formula; symmetry; system; method; remark; result; experiment
tetragonal TiCoCu; I4mm; -; PBEsol+DMFT; -; "largest lasting moment of a d shell in the paramagnet 0.444 μB; largest instantaneous moment of a d shell 1.623 μB; mass enhancement of the quasiparticles 1.573"; -
tetragonal pentaniobium trisilicide; I4/mcm; -3.6% (110) biaxial strain; DFT-PBEsol; -; calculated band gap 0.00 eV; unstrained Nb5Si3 (I4/mcm): band gap = 0 eV (metallic, no gap)
orthorhombic carbon diselenide; Cmce; -; r2SCAN+D3(BJ); -; volume 28.9 Å³/atom; -
Fe7Pb; I4/mmm; -; MACE-MPA-0 (machine-learned potential); -; "shear modulus (Hill average) 57.99 GPa; Young's modulus (Hill average) 154.4 GPa; elastic constant C11 240.8 GPa; elastic constant C12 76.60 GPa; elastic constant C13 135.3 GPa; elastic constant C33 194.8 GPa"; -
AgCNS; C2/c; +1.5% uniaxial strain along [100]; mBEEF; -; calculated band gap 2.83 eV; AgCNS (C2/c): band gap = 3.4 eV (powder, nanostructure, diffuse reflectance)
purple plague (AuAl2); Fm-3m; +1% (111) biaxial strain; EAM (force field); -; volume 19.3 Å³/atom; unstrained AuAl2 (Fm-3m): volume = 18.00 Å³/atom (diffraction)
tetragonal Na3TaSe4; I-42m; -; GAM; -; bulk modulus 19 GPa; -
trigonal Cd5CuO6; P31m; -; DFT-PBEsol; -; "density 6.569 g/cm³; mean distance to the nearest neighbour 2.082 Å; lattice constant a 6.139 Å; lattice constant c 5.589 Å; mean distance from the Cu site to its 4 nearest neighbours 1.953 Å"; -
monoclinic H4MnO2Cl2; C2/m; +1.5% [001] uniaxial strain; LDA+U; not the ground state; mean electron mass 0.43 m_e; -
tetragonal Pr2ZnSi; P4/mmm; -; DFT-HSE06; -; net moment 1.12 μB/atom; -
monoclinic KSnH; P2_1/m; -; r2SCAN0; -; calculated band gap 1.61 eV; -
FeCo2Ir2ZnGa2; P4mm; -; DFT-HSE06; -; calculated band gap 0.00 eV; -
NbWB2; P1; P1 order with 60% unlike pairs; PET-OMAD-S (machine-learned potential); -; "transverse speed of sound in a polycrystal 3.898 km/s; elastic Debye temperature 583.7 K"; -
cubic MnHfF6; Fm-3m; ferromagnetic alignment; DFT-PBEsol; -; volume 17.1 Å³/atom; -
tetragonal CsRb2ReO4; I-42m; -; DFT-r2SCAN; -; mean electron mass 1.03 m_e; -
rhombohedral Mg3Sc2O6; R3m; -; DFT-HSE06; -; "density 3.226 g/cm³; mean distance to the nearest neighbour 1.981 Å; lattice constant a 3.346 Å; lattice constant c 41.23 Å; mean distance from the Sc site to its first shell of neighbours 2.093 Å"; -
tetragonal chromium(II) phosphide; P4/mbm; -; TM; -; "density of states within about 0.2 eV of the Fermi level 1.004 states/eV per atom; spin polarisation near the Fermi level 32.50 %; largest spin moment on one atom 1.406 μB"; -
trigonal SnMo3Se2Te6; P3m1; -; rev-vdW-DF2; -; volume 25.5 Å³/atom; -
trigonal Nb2AgTe4; P3m1; -; rev-vdW-DF2; -; energy of formation -0.32 eV/atom; -
monoclinic Hf3PtS4Te4; P2/m; +1% (100) biaxial strain; rev-vdW-DF2; -; "density of states within about 0.4 eV of the Fermi level 0.324 states/eV per atom; energy relative to the unstrained cell 1.581 meV/atom; mean in-plane stress, positive in tension 1.002 GPa"; -
rhombohedral CsHgN3O6; R3; -4.5% equibiaxial strain in (0001), other strain components zero; DFT-HSE06; doubtful: two programs disagree under PBEsol; mean electron mass 0.53 m_e; -
orthorhombic Au3Ag4; Immm; -; DFT-r2SCAN; -; "lattice constant a 2.904 Å; lattice constant b 4.125 Å; lattice constant c 20.33 Å; density 13.94 g/cm³; mean distance to the nearest neighbour 2.896 Å; shortest distance from Ag to its first shell of neighbours 2.890 Å"; -
hexagonal CsGdSe2; P6_3/mmc; cell parameters taken from CsGdS2; DSH; -; net moment 1.75 μB/atom; -
C6H5BrN2; P-1; -; HSE06+D3; doubtful; hole mass (harmonic mean over directions) 4.742 m_e; -
monoclinic C8H6Se2; P2_1/c; P = 1.5 GPa; PET-OMat-S+D3(BJ) (machine-learned potential); -; volume 10.9 Å³/atom; -
orthorhombic lanthanum chromite; Imma; -; DFT-r2SCAN; -; "lattice constant a 5.468 Å; lattice constant b 7.735 Å; lattice constant c 5.536 Å; density 6.777 g/cm³; mean distance to the nearest neighbour 2.056 Å"; LaCrO3 (Pnma): density = 6.7 g/cm³
trigonal Hg2Mn2SeTe3; P3m1; -; PET-OMat-S (machine-learned potential); -; bulk modulus 36 GPa; -
tetragonal cadmium metaborate; I4/m; -1.2% [001] uniaxial strain; DFT-r2SCAN; -; "hole mass (harmonic mean over directions) 1.492 m_e; energy relative to the unstrained cell 2.145 meV/atom; uniaxial stress, positive in tension -4.970 GPa"; -
RbLiPb2S3; Cm; -; DFT-r2SCAN; doubtful: it relaxed to a cell whose proportions differ from the given one's by over 8%; bulk modulus 11 GPa; -
tetragonal PbGe9; I-4m2; +1% equibiaxial strain in (100), other strain components zero; DFT-r2SCAN; -; "mean distance to the nearest neighbour 2.511 Å; shortest distance from Pb to its first shell of neighbours 2.685 Å; longest distance from Pb to its first shell of neighbours 2.687 Å"; -
orthorhombic CaMg2Ir; Cmcm; -; PET-OMAD-S (machine-learned potential); -; volume 21.6 Å³/atom; -
orthorhombic Al5AsSe4; Immm; -; DFT-HSE06; -; energy of formation -0.47 eV/atom; -